DFT results

## SrZnC2O6 (R-3)
HSE06 hybrid DFT results
cell length a: 4.922 Å
unit cell dimension c: 16.79 Å
crystal density: 3.860 g/cc
mean NN distance: 1.494 Å

## Ga6Se5S (P3m1), under 1.5 GPa pressure
r2SCAN+D3(BJ) results
cell length a: 3.699 Å
unit cell dimension c: 23.26 Å
crystal density: 5.092 g/cc
mean NN distance: 2.414 Å
minimum first-shell coordination distance d_min of Se: 2.433 Å
longest Se–X distance (X = first-shell neighbor): 2.436 Å

## TiCr5 (C2/m), -2.4% biaxial strain in the (010) plane
r2SCAN meta-GGA results
cell length a: 8.473 Å
length of lattice vector b: 4.173 Å
unit cell dimension c: 4.865 Å
crystal density: 7.252 g/cc
mean NN distance: 2.423 Å
minimum first-shell coordination distance d_min of Ti: 2.432 Å

## Sc2B3N5 (I-4m2), under 2 GPa pressure
r2SCAN meta-GGA results
cell length a: 2.817 Å
unit cell dimension c: 21.75 Å
crystal density: 3.700 g/cc
mean NN distance: 1.750 Å
average distance from the Sc site to its 4 nearest neighbors: 2.012 Å

## KNaTl2I4 (P2/m), uniaxial strain ∥ [100]: +3%
r2SCAN meta-GGA results
cell length a: 8.715 Å
length of lattice vector b: 4.839 Å
unit cell dimension c: 8.445 Å
crystal density: 4.828 g/cc
mean NN distance: 3.419 Å
minimum first-shell coordination distance d_min of Na: 3.353 Å

## Be2Sn2P3As (C2)
HSE06 hybrid DFT results
cell length a: 12.21 Å
length of lattice vector b: 5.444 Å
unit cell dimension c: 5.444 Å
crystal density: 4.335 g/cc
mean NN distance: 2.280 Å
angle between the a and c axes of the conventional cell: 116.3 degrees

## Sn3Ge3Se3STe2 (Cm)
DFT (PBEsol) results
remark: doubtful: the cells may differ in a second way, such as a distortion that only some of them made, so their differences needn't come from the stated change
cell length a: 18.25 Å
angle between the a and c axes of the conventional cell: 104.3 degrees

## RbK2OCl (P4/mbm)
HSE06 hybrid DFT results
cell length a: 7.172 Å
unit cell dimension c: 5.560 Å
crystal density: 2.498 g/cc
mean NN distance: 2.798 Å

## cubic diamond (carbon), uniaxial strain ∥ [111]: +2.4%
r2SCAN meta-GGA results
cell length a: 3.590 Å
crystal density: 3.451 g/cc
mean NN distance: 1.546 Å
minimum first-shell coordination distance d_min of C: 1.546 Å
longest C–X distance (X = first-shell neighbor): 1.580 Å
average transverse strain: -0.100 %
experiment: C (diamond, Fd-3m): a = 3.567 Å (298 K, recovered after high-pressure laser heating, powder XRD); unstrained C (diamond (bort), Fd-3m): density = 3.5 g/cm³

## B3P2Sb (Imm2), uniaxial strain ∥ [100]: +1.2%
DFT (PBEsol) results
cell length a: 3.388 Å
length of lattice vector b: 10.05 Å
unit cell dimension c: 4.748 Å
crystal density: 4.438 g/cc
mean NN distance: 1.996 Å
minimum first-shell coordination distance d_min of B: 1.950 Å

## TaCu2Zn3 (P4/mmm)
r2SCAN meta-GGA results
cell length a: 2.858 Å
unit cell dimension c: 9.930 Å
crystal density: 10.32 g/cc
mean NN distance: 2.567 Å

## PtAg5 (Cmmm)
r2SCAN meta-GGA results
cell length a: 4.101 Å
length of lattice vector b: 12.12 Å
unit cell dimension c: 4.064 Å
crystal density: 12.07 g/cc
mean NN distance: 2.852 Å

## Zr3S4Se2 (P3m1)
r2SCAN+rVV10 results
cell length a: 3.712 Å
unit cell dimension c: 17.92 Å
crystal density: 4.348 g/cc
mean NN distance: 2.593 Å

## BaCaNi (P21/m), uniaxial strain ∥ [100]: +1%
r2SCAN meta-GGA results
cell length a: 6.187 Å
length of lattice vector b: 4.178 Å
unit cell dimension c: 8.363 Å
crystal density: 3.687 g/cc
mean NN distance: 2.812 Å
minimum first-shell coordination distance d_min of Ni: 2.421 Å

## Ta4AlW5 (P4/mmm), +0.5% isotropic strain within the (001) plane
r2SCAN meta-GGA results
cell length a: 3.294 Å
unit cell dimension c: 15.32 Å
crystal density: 16.68 g/cc
mean NN distance: 2.775 Å
minimum first-shell coordination distance d_min of W: 2.692 Å
longest W–X distance (X = first-shell neighbor): 3.294 Å

## ZrTiN2 (P-3m1)
r2SCAN meta-GGA results
cell length a: 3.064 Å
unit cell dimension c: 10.63 Å
crystal density: 6.424 g/cc
mean NN distance: 2.202 Å

## InGa2N3 (Imm2)
DFT (PBEsol) results
cell length a: 3.278 Å
length of lattice vector b: 9.879 Å
unit cell dimension c: 4.669 Å
crystal density: 6.509 g/cc
mean NN distance: 1.976 Å
minimum first-shell coordination distance d_min of In: 2.126 Å

## Fe7Al2 (P-3m1), at 9 GPa
r2SCAN meta-GGA results
cell length a: 4.027 Å
unit cell dimension c: 7.338 Å
crystal density: 7.170 g/cc
mean NN distance: 2.407 Å
minimum first-shell coordination distance d_min of Fe: 2.359 Å
longest Fe–X distance (X = first-shell neighbor): 2.867 Å

## Ta2Nb3 (Fmmm)
r2SCAN meta-GGA results
cell length a: 3.303 Å
length of lattice vector b: 4.673 Å
unit cell dimension c: 23.40 Å
crystal density: 11.78 g/cc
mean NN distance: 2.859 Å

## TaPd5 (Cmmm), +2.4% isotropic strain within the (010) plane
r2SCAN meta-GGA results
cell length a: 4.047 Å
length of lattice vector b: 11.29 Å
unit cell dimension c: 4.057 Å
crystal density: 12.77 g/cc
mean NN distance: 2.718 Å
minimum first-shell coordination distance d_min of Ta: 2.707 Å

## RhAsSe (P213), under 10 GPa pressure
r2SCAN meta-GGA results
cell length a: 5.851 Å
crystal density: 8.517 g/cc
mean NN distance: 2.403 Å
minimum first-shell coordination distance d_min of Rh: 2.415 Å
longest Rh–X distance (X = first-shell neighbor): 2.462 Å
relative volume change: -5.834 %
experiment: RhAsSe (pyrite type, Pa-3) at ambient pressure: density = 8.16 g/cm³ (298 K, X-ray density)

## Sc2GaN3 (I4/mmm), +1% isotropic strain within the (001) plane
HSE06 hybrid DFT results
cell length a: 3.171 Å
unit cell dimension c: 13.06 Å
crystal density: 5.100 g/cc
mean NN distance: 2.123 Å
minimum first-shell coordination distance d_min of Sc: 2.123 Å
longest Sc–X distance (X = first-shell neighbor): 2.283 Å

## Al5As4Sb (I-4)
r2SCAN meta-GGA results
cell length a: 9.129 Å
unit cell dimension c: 5.777 Å
crystal density: 3.837 g/cc
mean NN distance: 2.480 Å
minimum first-shell coordination distance d_min of As: 2.461 Å
longest As–X distance (X = first-shell neighbor): 2.474 Å

## CsAlSeS (Ama2), uniaxial strain ∥ [001]: +0.5%
r2SCAN meta-GGA results
cell length a: 5.947 Å
length of lattice vector b: 12.77 Å
unit cell dimension c: 7.712 Å
crystal density: 3.073 g/cc
mean NN distance: 2.631 Å
minimum first-shell coordination distance d_min of Cs: 3.619 Å

## HgAlSBr (P3m1)
DFT (PBEsol) results
cell length a: 3.621 Å
unit cell dimension c: 9.454 Å
crystal density: 5.253 g/cc
mean NN distance: 2.602 Å
avg. NN distance (Br): 2.237 Å

## Ti3Zn2Ga (P4/mmm)
r2SCAN meta-GGA results
cell length a: 2.813 Å
unit cell dimension c: 11.56 Å
crystal density: 6.244 g/cc
mean NN distance: 2.766 Å
minimum first-shell coordination distance d_min of Ti: 2.761 Å
longest Ti–X distance (X = first-shell neighbor): 2.813 Å

## YScAlN3 (P3m1), uniaxial strain ∥ [1-100]: +0.8%
r2SCAN meta-GGA results
cell length a: 3.210 Å
unit cell dimension c: 7.752 Å
crystal density: 4.897 g/cc
mean NN distance: 2.216 Å
minimum first-shell coordination distance d_min of Al: 2.141 Å
longest Al–X distance (X = first-shell neighbor): 2.194 Å

## Cs4Br2IClF4 (Amm2)
r2SCAN meta-GGA results
cell length a: 6.067 Å
length of lattice vector b: 6.083 Å
unit cell dimension c: 20.47 Å
crystal density: 4.087 g/cc
mean NN distance: 2.620 Å

## ZrGeO4 (I41/a), +3% biaxial strain in the (001) plane
r2SCAN meta-GGA results
cell length a: 5.019 Å
unit cell dimension c: 10.33 Å
crystal density: 5.815 g/cc
mean NN distance: 1.861 Å
minimum first-shell coordination distance d_min of Ge: 1.792 Å
longest Ge–X distance (X = first-shell neighbor): 1.792 Å
experiment: unstrained ZrGeO4 (scheelite type, I41/a): a = 4.87, c = 10.57 Å

## wurtz-stannite Ag2CdSiS4, -0.8% isotropic strain within the (010) plane
HSE06 hybrid DFT results
cell length a: 7.634 Å
length of lattice vector b: 7.142 Å
unit cell dimension c: 6.559 Å
crystal density: 4.500 g/cc
mean NN distance: 2.282 Å
minimum first-shell coordination distance d_min of Ag: 2.542 Å
experiment: Ag2CdSiS4 (Pmn21): a = 7.957 Å (single crystal, 294 K, single-crystal X-ray diffraction, on the paper's own axes)

## LiAgGa2S4 (I-42m)
HSE06 hybrid DFT results
cell length a: 5.283 Å
unit cell dimension c: 11.89 Å
crystal density: 3.828 g/cc
mean NN distance: 2.345 Å
minimum first-shell coordination distance d_min of Ag: 2.540 Å
longest Ag–X distance (X = first-shell neighbor): 2.540 Å

## YGeBi (Cmcm)
DFT (PBEsol) results
cell length a: 4.436 Å
length of lattice vector b: 16.16 Å
unit cell dimension c: 4.130 Å
crystal density: 8.311 g/cc
mean NN distance: 2.930 Å